Computed values

Formula & Symmetry & Case & Functional & Average volume per atom [Å3/atom] & measured \\
\hline
Ta$_3$AlC$_2$ MAX phase & - & under uniaxial strain of -1.5% in the [0001] direction & MACE-MPA-0 (machine-learned potential) & 13.1 & unstrained Ta3AlC2 (P63/mmc): volume 13.18 Å³/atom (293 K, diffraction) \\
Fe3CoB4 & Pm & - & DFT (r2SCAN) & 8.0 & - \\
ordered Li$_3$P$_{0.5}$As$_{0.5}$ & P4/mmm & - & DFT-PBEsol & 14.3 & - \\
ordered Ta$_{0.5}$Nb$_{0.5}$C & P$\bar{6}$m2 & biaxial ε$_∥$ = +1.6%, (0001) plane & revPBE & 13.7 & - \\
ordered W$_{0.5}$Mo$_{0.5}$SSe & P$\bar{6}$m2 & biaxial ε$_∥$ = +1%, (0001) plane & PET-OMAD-S+D3(BJ) (machine-learned potential) & 17.8 & - \\
ordered Ta$_{1.5}$Nb$_{0.5}$O$_5$ & Amm2 & pressurized to 4.5 GPa & DFT-PBEsol & 16.3 & - \\
ordered Sn$_{0.5}$Si$_{0.5}$O$_2$ & F$\bar{4}$3m & - & DFT (r2SCAN) & 22.1 & - \\
TlI & F$\bar{4}$3m & - & DFT (LDA) & 53.8 & TlI (Pm-3m): volume 36.99 Å³/atom (diffraction) \\